a monoclinic La2CuS4(001) slab (P2_1/c) (terminated by S over S and La, from the bulk band edges) was studied in r²SCAN, where its electron affinity (EA) equals 3.23 eV.
a monoclinic BiTa3O9(10-2) slab (P2_1/m) (terminated by 2 O over 2 O and O, from the bulk band edges) was studied in HSE, where its electron affinity (EA) equals 3.67 eV.
Within r2SCAN+rVV10, a monoclinic Tl2Cu2Hf3Se8(20-1) slab (C2/m) (terminated by Tl over Se, from the bulk band edges) is found to have an electron affinity (EA) of 3.56 eV.
Within r2SCAN+rVV10, a tetragonal BaGaAlSe4(210) slab (P4/nbm) (terminated by BaSe (out of BaGaAlSe2) over Se, GaAlSe (out of BaGaAlSe2) and Se, from the bulk band edges) is found to have an electron affinity (EA) of 2.46 eV.
a monoclinic Ge(SO3)2(10-1) slab (P2_1/c) (terminated by O over O, from the bulk band edges) was studied in HSE, where its electron affinity (EA) equals 4.50 eV.
Within HSE, the (001) surface of Ba2CaMgAl2F14 (C2/c) (ending in F over F and BaAlF, from the bulk band edges) is found to have an electron affinity (EA) of 0.42 eV.
a monoclinic Ba2P7Br(001) slab (P2_1/m) (terminated by P over P and Ba, from the bulk band edges) was studied in r2SCAN+rVV10, where its electron affinity (EA) equals 2.92 eV.
Within HSE, a rhombohedral InGeSe(0001) slab (R-3m) (terminated by Se over In, from the bulk band edges) is found to have an electron affinity (EA) of 4.65 eV.
Within r²SCAN, an orthorhombic MgZn3O4(100) slab (Pmn2_1) (terminated by MgZnO2 over Zn2O2, from the bulk band edges) is found to have an electron affinity (EA) of 3.81 eV.
The (114) surface plane of tetragonal HfZrO4 (hafnium zirconate) (I4_1/a) (terminated by 4 O over HfZr, from the bulk band edges) was studied in HSE, where its electron affinity (EA) equals 3.02 eV.
Within HSE, a monoclinic Ba5CrN5(11-1) slab (C2/m) (terminated by N over 2 Ba, from the bulk band edges) is found to have an electron affinity (EA) of 2.17 eV.
a tetragonal CdZnS2(100) slab (P-4m2) (terminated by CdS over ZnS, from the bulk band edges) was studied in r²SCAN, where its electron affinity (EA) equals 4.17 eV.
a cubic Cd8Te7Se(100) slab (F-43m) (terminated by a half-occupied layer of Cd over Te3Se, from the bulk band edges) was studied in r2SCAN+rVV10, where its electron affinity (EA) equals 4.36 eV.
The (001) surface of MgCdGe2P4 (I-4) (ending in half a plane of P over CdGe, from the bulk band edges) was studied in r²SCAN, where its electron affinity (EA) equals 3.90 eV.
Within r2SCAN+U, a cubic Ni2Sc2O7(110) slab (Fd-3m) (terminated by a half-occupied layer of O over a half-occupied layer of NiSc, a half-occupied layer of O and NiScO3, from the bulk band edges) is found to have an electron affinity (EA) of 5.79 eV.
Within r²SCAN, a hexagonal La3MnFeS7(11-20) slab (P6_3) (terminated by La over LaS2, from the bulk band edges) is found to have an electron affinity (EA) of 2.74 eV.
Within HSE, a monoclinic BaIn2P2(10-1) slab (P2_1/m) (terminated by In over 2 P, from the bulk band edges) is found to have an electron affinity (EA) of 2.82 eV.
Within r2SCAN+rVV10, a tetragonal Sr5Sb3F(112) slab (I4/mcm) (terminated by 2 Sr over Sr, from the bulk band edges) is found to have an electron affinity (EA) of 1.59 eV.
The (110) surface of Ba3AsN (C2/m) (ending in BaAs over 2 Ba, from the bulk band edges) was studied in HSE, where its electron affinity (EA) equals 1.44 eV.
Within HSE, the (110) surface of GdBiO4 (C2/c) (ending in O over Bi, from the bulk band edges) is found to have an electron affinity (EA) of 4.22 eV.
Within r²SCAN, the (100) surface plane of tetragonal KBH4 (potassium tetrahydridoborate) (P4_2/nmc) (terminated by H over KBH2, from the bulk band edges) is found to have an electron affinity (EA) of 0.59 eV.
Within HSE, a triclinic Ba2AlS4(100) slab (P-1) (terminated by S over AlS, from the bulk band edges) is found to have an electron affinity (EA) of 2.67 eV.
Within r2SCAN+rVV10, the (001) surface of Cs2WS4 (Pnma) (ending in Cs over 2 S, from the bulk band edges) is found to have an electron affinity (EA) of 2.82 eV.
The (001) surface of RbInP2O7 (P21/c) (ending in half a plane of O over O, from the bulk band edges) was studied in HSE, where its electron affinity (EA) equals 2.45 eV.
Within r2SCAN+U, a monoclinic Co3Fe(PO4)4(010) slab (Pm) (terminated by 2 O over Co2P2O4, from the bulk band edges) is found to have an electron affinity (EA) of 7.35 eV.
Within r2SCAN+rVV10, the (110) surface of In2GeSe4 (C2/m) (ending in half a plane of Ge over Se, from the bulk band edges) is found to have an electron affinity (EA) of 4.73 eV.
Within HSE, the (100) surface of Mg6MnO8 (Fm-3m) (ending in Mg2MnO4 over O, from the bulk band edges) is found to have an electron affinity (EA) of 2.45 eV.
The (010) surface of In2Te2Se (Cc) (ending in TeSe over In, from the bulk band edges) was studied in HSE, where its electron affinity (EA) equals 4.00 eV.
a stillwellite-type BaBAsO5(10-10) slab (terminated by O over O and BaAs, from the bulk band edges) was studied in HSE, where its electron affinity (EA) equals 2.33 eV.
Within r2SCAN+rVV10, the (001) surface of CsGdSiS4 (P212121) (ending in Cs over S, from the bulk band edges) is found to have an electron affinity (EA) of 0.99 eV.
Measurements on BaSi2 (Pnma) find an electron affinity of 3.2 eV (film). Within r²SCAN, an orthorhombic barium silicide(100) slab (terminated by Ba over Si, from the bulk band edges) is found to have an electron affinity (EA) of 1.87 eV.
Within HSE, a monoclinic La15GdO24(001) slab (C2) (terminated by La4O6 over LaO3, from the bulk band edges) is found to have an electron affinity (EA) of 0.09 eV.